First-principles data

Compound  Symmetry  Case  lab value  Method  Remark  Result
In3Pd2  P-3m1  (0001) biaxial strain, ε = +2.4%  -  TASK  -  reflectivity at 589 nm 58.89 %; index of refraction at 589 nm 3.235; extinction coefficient k at 589 nm 3.680; index of refraction at 193 nm 1.184; extinction coefficient k at 193 nm 1.871
Pb4Se5Sn  R-3m  -  -  r2SCAN  -  volume 29.1 Å³ per atom
C4H12Br6O4Ta2  P-1  at p = 1.5 GPa  C4H12Br6O4Ta2 (P-1): a = 6.51, b = 7.174, c = 9.206 Å (100 K, X-ray diffraction, on the paper's own axes)  r2SCAN+D3(BJ)  -  lattice parameter along the a axis 6.231 Å; cell parameter along the b axis 7.025 Å; lattice constant c 9.030 Å; calculated density 4.282 g/cm³; mean nearest-neighbor separation 1.491 Å; min. O–1NN distance 1.403 Å
Al5IrTa2  C2/m  -  -  HSE06  -  bulk elastic modulus 163 GPa
Cd2HgS4Zn  Cm  -  -  WC  -  volume 23.2 Å³ per atom
stannite-type CdCu2GeTe4  -  [001] axis strained uniaxially by +2%  -  B1WC  -  calculated min. direct gap 0.617 eV
Ta2CrWN2  P21/m  -  -  SevenNet-0 (machine-learned potential)  -  Hill shear modulus 82.60 GPa; E_VRH 224.8 GPa; Poisson's ratio (Hill) 0.360; longitudinal sound velocity v_l (polycrystalline) 5.101 km s⁻¹; polycrystalline transverse sound velocity 2.382 km s⁻¹; Debye temperature from elastic constants 349.8 K
In2Lu6O  Fm-3m  (001) biaxial strain, ε = +1%  -  PBEsol  -  density of electronic states g(E) within roughly 0.2 eV on either side of the Fermi level 0.862 states/eV per atom; E_strained − E_unstrained 1.619 meV per atom; mean in-plane normal stress in the tension-positive convention 1.311 GPa
CSe2  Cmce  -  -  LDA  doubtful: it relaxed to a cell whose proportions differ from the given one's by over 8%  calculated E_gap 1.36 eV
antiperovskite Sc3InN  Pm-3m  +2.4% biaxial strain in the (111) plane  unstrained Sc3InN (Pm-3m): volume 17.60 Å³/atom (diffraction)  r2SCAN-L  -  volume 18.3 Å³ per atom
Cu5Lu  F-43m  keeping the UCu5 lattice  -  r2SCAN  without LO-TO splitting  highest phonon wavenumber at q = 0 (without LO–TO splitting) 312 cm-1
YMn3In9  C2/m  -  -  HISS  -  magnetization M 0.87 μB/atom
K2N4TiW  I-4  -  -  HSE06  -  bulk elastic modulus 60 GPa
Ag5Co6Ir  Cmmm  -  -  PBEsol  -  volume 13.5 Å³ per atom
Al2IrMn2PtRu2  P-4m2  -  -  SevenNet-0 (machine-learned potential)  -  volume 13.9 Å³ per atom
HfS3Se5Sn3  P3m1  (0001) biaxial strain, ε = -2%  -  r2SCANh  -  calculated min. direct gap 1.786 eV; optical transition energy (median) 5.682 eV
AgAuO2  Cmcm  -  -  PBEsol  -  calculated density 9.558 g/cm³; mean nearest-neighbor separation 2.127 Å; lattice parameter along the a axis 3.464 Å; cell parameter along the b axis 11.24 Å; lattice constant c 6.013 Å; mean Ag-site bond distance (CN = 6) 2.450 Å
BiLa3Se2  P-3m1  (0001) biaxial strain, ε = +0.5%  -  BEEF-vdW  -  volume 31.8 Å³ per atom
Ge2SbScTe5  P3m1  (0001) biaxial strain, ε = -1%  -  rev-vdW-DF2  -  E_strained − E_unstrained 1.582 meV per atom; mean in-plane normal stress in the tension-positive convention -0.848 GPa
BiHf5N4  C2/m  -  -  PET-OMat-S (machine-learned potential)  -  volume 16.1 Å³ per atom
Ge12SiSn3  P3m1  -  -  GFN1-xTB (tight binding)  -  volume 25.5 Å³ per atom
InO4Os  P2_1/c  -  -  HSE06  doubtful: the run may have ended in a false, metastable or unconverged electronic or spin state  magnetization M 0.17 μB/atom
Co8FePt3  P2/m  -  -  EAM (force field)  without LO-TO splitting  highest phonon wavenumber at q = 0 (without LO–TO splitting) 278 cm-1
HfRhPb  Pnma  +1.5% uniaxial strain along [100]  -  r2SCAN  -  maximum first-shell Hf–neighbour separation r_max 3.576 Å; avg. transverse strain ε_T -0.403 %